When hexagonal MoTe₂ is calculated with rVV10, the calculated largest energy gap near the Fermi level is 0.682 eV and the calculated E_LUMO − E_HOMO is 0.682 eV. Experimentally, it has a band gap of 1.0 eV (single crystal, resistivity versus temperature).

We ran DFT-PBEsol on Sn substituting for Ga in Al3GaN4 (space group Pm-3m) (1 in 4) and found that its calculated largest energy gap near the Fermi level is 1.446 eV and its calculated E_LUMO − E_HOMO is 0.000 eV. In experiments on Al0.75Ga0.25N (alloy, wurtzite, P63mc), the band gap is 5.25 eV (film, 300 K, deep-UV photoluminescence).

When a two-dimensional crystal of Ga₄Se₃S is calculated with DFT-PBEsol, the calculated largest energy gap near the Fermi level is 2.121 eV and the calculated E_LUMO − E_HOMO is 2.121 eV.

When tellurium-site iodine (site 4 of 4) in SnGe₄SeTe₄ (space group Cm, monoclinic) (1/12 substitution) is calculated with DFT (r2SCAN), the calculated largest energy gap near the Fermi level is 0.486 eV and the calculated E_LUMO − E_HOMO is 0.000 eV.

When a neutral O vacancy (next to 1 Ge and 2 Sn) in SnGeO4 (space group P21/c) (24-atom cell) is calculated with DFT (LDA), the calculated largest energy gap near the Fermi level is 0.876 eV and the calculated E_LUMO − E_HOMO is 0.876 eV.

We ran hybrid DFT (HSE06) on rutile TiO₂ (space group P4₂/mnm, tetragonal) and found that its calculated largest energy gap near the Fermi level is 3.337 eV and its calculated E_LUMO − E_HOMO is 3.337 eV. In experiments on it, the band gap is 3.0 eV (rutile, direct).

We ran RPBE on a neutral interstitial hydrogen atom in GaBaLiF₆ (space group P312, trigonal) (27-atom supercell) and found that its calculated largest energy gap near the Fermi level is 3.681 eV and its calculated E_LUMO − E_HOMO is 3.681 eV.

We ran BLYP on Sb substituting for Ge (site 4 of 6) in SiGe (space group Pm) (16.7% Sb) and found that its calculated largest energy gap near the Fermi level is 0.453 eV and its calculated E_LUMO − E_HOMO is 0.000 eV. As measured, Si0.5Ge0.5 (alloy, amorphous) has an optical gap of 1.45 eV (film, hydrogenated a-Si,Ge:H, about 50 at.% Ge, glow discharge, Tauc plot).

We ran DFT-PBE on gallium-site germanium in GaP (space group I4̄m2, tetragonal) (biaxial ε∥ = +1.2% on (001), doping level 1/16) and found that its calculated largest energy gap near the Fermi level is 0.956 eV and its calculated E_LUMO − E_HOMO is 0.000 eV. In experiments on undoped GaP (F-43m), the band gap is 2.26 eV (approximate).

When Bi substituting for Hf (site 2 of 2) in SnHf2SiO8 (space group Pmmm) (1 in 6) is calculated with hybrid DFT (HSE06), the calculated largest energy gap near the Fermi level is 2.227 eV and the calculated E_LUMO − E_HOMO is 0.000 eV.

When RuTiTe (space group F4̄3m, cubic) is calculated with TASK, the calculated largest energy gap near the Fermi level is 1.155 eV and the calculated E_LUMO − E_HOMO is 1.155 eV.

We ran DFT (r2SCAN) on Be₂SiGeAs₄ (space group I4̄, tetragonal) and found that its calculated largest energy gap near the Fermi level is 0.810 eV and its calculated E_LUMO − E_HOMO is 0.810 eV.

We ran HSE06@PBE on Al₃GaIn₂N₆ (space group P3m1, trigonal) and found that its calculated largest energy gap near the Fermi level is 2.233 eV and its calculated E_LUMO − E_HOMO is 2.233 eV.

When AlIn₂Sb₂As (space group P3m1, trigonal) is calculated with PBE0, the calculated largest energy gap near the Fermi level is 0.912 eV and the calculated E_LUMO − E_HOMO is 0.912 eV.

We ran PBE+D3(BJ) on As substituting for Se (5-fold site) in Sb4S3Se3 (space group Pmc21) (1 in 12) (remark: doubtful: the moment doesn't fit the electron count, so bands are partly filled on this k-mesh) and found that its calculated largest energy gap near the Fermi level is 0.760 eV and its calculated E_LUMO − E_HOMO is 0.000 eV. Experiment gives Sb4S3Se3 (alloy, Pnma) a band gap of 1.33 eV (nanostructure, optical absorption).

When FeBi₂ScO₆ (space group R3, rhombohedral) is calculated with DFT-PBE (remark: doubtful), the calculated largest energy gap near the Fermi level is 0.986 eV and the calculated E_LUMO − E_HOMO is 0.986 eV.